{"compound": "YBi3O6", "space_group": "P21", "method": "r2SCAN meta-GGA", "formation energy per atom [eV per atom]": -1.90}
{"compound": "CaCdHf2O6", "space_group": "P21/m", "method": "r2SCAN meta-GGA", "formation energy per atom [eV per atom]": -3.21}
{"compound": "Be2V2O7", "space_group": "P-1", "method": "r²SCAN+rVV10", "formation energy per atom [eV per atom]": -2.62}
{"compound": "Tl6SiCS7", "space_group": "P1", "system": "no spin", "method": "r²SCAN+rVV10", "formation energy per atom [eV per atom]": -0.39}
{"compound": "ThAl4C4", "space_group": "I4/m", "method": "r²SCAN+rVV10", "formation energy per atom [eV per atom]": -0.34}
{"compound": "AlVO4", "space_group": "C2/m", "method": "r2SCAN meta-GGA", "formation energy per atom [eV per atom]": -2.85}
{"compound": "BaNb8O14", "space_group": "Pbam", "method": "HSE06 hybrid DFT", "formation energy per atom [eV per atom]": -2.64}
{"compound": "LiIrIn2", "space_group": "Fm-3m", "method": "r²SCAN+rVV10", "formation energy per atom [eV per atom]": -0.40}
{"compound": "Pd3AuS4", "space_group": "Pmmm", "method": "r2SCAN meta-GGA", "formation energy per atom [eV per atom]": -0.35}
{"compound": "Ti17Ru31Ge16", "space_group": "I-43m", "method": "r2SCAN meta-GGA", "formation energy per atom [eV per atom]": -0.74}
{"compound": "Ga4O5F2", "space_group": "C2/m", "method": "r²SCAN+rVV10", "formation energy per atom [eV per atom]": -2.28}
{"compound": "Hf5AuB8Bi", "space_group": "P3m1", "method": "r2SCAN meta-GGA", "formation energy per atom [eV per atom]": -0.87}
{"compound": "TlLaW2O8", "space_group": "I-4", "method": "r2SCAN meta-GGA", "formation energy per atom [eV per atom]": -2.54}
{"compound": "Y2In4O9", "space_group": "P-3c1", "method": "r2SCAN meta-GGA", "formation energy per atom [eV per atom]": -2.49}
{"compound": "BiSbS3", "space_group": "Pnma", "method": "r²SCAN+rVV10", "formation energy per atom [eV per atom]": -0.38}
{"compound": "Cs2Au", "space_group": "P42/mnm", "method": "r²SCANh", "formation energy per atom [eV per atom]": -0.21}
{"compound": "ordered Cd0.5Zn0.5BeTe2", "space_group": "I-4", "method": "r2SCAN meta-GGA", "formation energy per atom [eV per atom]": -0.49}
{"compound": "RuGa2", "space_group": "Fddd", "method": "r2SCAN meta-GGA", "formation energy per atom [eV per atom]": -0.44, "experiment": "formation enthalpy -0.4249 eV/atom (powder, high-temperature direct synthesis calorimetry)"}
{"compound": "CsPd6Te2", "space_group": "P4/mmm", "method": "r2SCAN meta-GGA", "formation energy per atom [eV per atom]": -0.35}
{"compound": "CeThO4", "space_group": "Fd-3m", "method": "r2SCAN meta-GGA", "formation energy per atom [eV per atom]": -3.95}
{"compound": "MnN", "space_group": "Fm-3m", "system": "no spin", "method": "r2SCAN meta-GGA", "formation energy per atom [eV per atom]": 0.16}
{"compound": "Ni18ThO20", "space_group": "P4/nmm", "method": "r²SCAN+U", "formation energy per atom [eV per atom]": -1.44}
{"compound": "Li3Zr12O8N8", "space_group": "R-3m", "method": "r2SCAN meta-GGA", "formation energy per atom [eV per atom]": -2.42}
{"compound": "La18InSn4VO36", "space_group": "P3", "method": "r2SCAN meta-GGA", "formation energy per atom [eV per atom]": -3.16}